DFT results

- In$_2$Sn$_5$Bi$_2$ (C2/m): r2SCAN+rVV10 volume 28.0 Å^3/atom
- La$_2$N (R$\bar{3}$m): r2SCAN+rVV10 volume 26.2 Å^3/atom
- NaZn$_2$GaSe$_4$ (I$\bar{4}$2m): r2SCAN+rVV10 volume 24.3 Å^3/atom
- ZnRu$_{15}$C$_{64}$O$_{64}$ (C2/m): r2SCAN+rVV10 volume 15.2 Å^3/atom
- Sr7CaBi16O48 (P-31m): hybrid DFT (HSE06) volume 15.8 Å^3/atom
- Sc$_6$NpO$_{12}$ (R$\bar{3}$): DFT (r2SCAN) volume 11.8 Å^3/atom
- UHf$_4$C$_5$ (R$\bar{3}$m): DFT (r2SCAN) volume 13.1 Å^3/atom
- ScTa$_4$C$_4$ (I4/m): DFT (r2SCAN) volume 12.5 Å^3/atom
- GaSbO$_4$ (Cmmm): DFT-PBEsol volume 10.9 Å^3/atom
- MgCd$_2$ZnTe$_4$ (I$\bar{4}$): rev-vdW-DF2 volume 33.4 Å^3/atom
- franklinite (ZnFe$_2$O$_4$): r2SCAN+U volume 10.8 Å^3/atom; vs observed: volume 10.74 Å³/atom (diffraction)
- CaZnSi$_3$O$_8$ (P$\bar{1}$): DFT (r2SCAN) volume 13.0 Å^3/atom; vs observed: volume 12.99 Å³/atom (293 K, diffraction)
- rhombohedral GeTe: DFT (r2SCAN) volume 27.9 Å^3/atom; vs observed: GeTe (Fm-3m): volume 26.81 Å³/atom (diffraction)
- Ba$_{16}$ZrSn$_7$O$_{32}$ (C2/m): r2SCANh volume 16.4 Å^3/atom
- Fe$_{14}$CoGa (Cmmm): DFT (r2SCAN) volume 11.8 Å^3/atom
- K$_3$Cr(O$_2$)$_4$ (I$\bar{4}$2m): hybrid DFT (HSE06) volume 14.6 Å^3/atom; vs observed: volume 14.14 Å³/atom (173 K, diffraction)